Calculated properties

* Li3TbBi2 [#164]: r2SCAN cell volume per atom 23 Å³ per atom; vs measured: volume = 22.48 Å³/atom (200 K, diffraction)
* Sr2BeP2 [#36], (100) slab, film 5.9 angstroms in thickness: r2SCAN valence band maximum below the vacuum level 3.9 eV
* PoBiBr [#156], atomically thin sheet, 3L: LDA (remark: doubtful: the k-mesh, or the interpolation on it, may be too coarse) work function Φ 4.2 eV
* Fe9S8 [Fm-3m]: PBEsol (remark: doubtful) ΔHf -0.5 eV per atom